Calculated properties

crystal  space group  system  observed  functional  computed direct gap E_g,dir [eV]
CuInO3SSr2  P4/nmm, #129  under biaxial strain of +1.6% in the (001) plane  unstrained CuInO3SSr2 (P4/nmm): band gap 2.29 eV (powder, diffuse reflectance)  LDA+U  1.290
Mg2PbSiP4  I-4  on the lattice of Mg2PbSiAs4  -  HISS  1.968
scheelite-type SrMoO4  I41/a  +1.5% biaxial strain in the (100) plane  -  DD-RSH-CAM  7.075
Li3Mg2BiO6  C2/m  -  -  r²SCAN  2.896
Cd4SSe2Te  I-42m, #121  -  -  r²SCAN+SOC  0.973
At3CaK  P6_3/mmc, #194  -  -  DD-r²SCANH  4.339
strontium orthosilicate  I4/mmm, #139  -  -  DD-RSH-CAM  7.962
N7Sc4Y3  R3m, #160  -  -  HISS  2.324
CsRb3K2As2  P3m1  +2% uniaxial strain along [0001]  -  LAK  0.503
Sn5S2Se2Te  R3m  -  -  HSE  0.360
CdHg3MgS5  R3m, #160  under biaxial strain of -4.5% in the (10-10) plane  -  PBEsol+D3(BJ)  0.175
GeSbSe3  R-3  +1% uniaxial strain along [1-100]  -  sX-LDA  0.348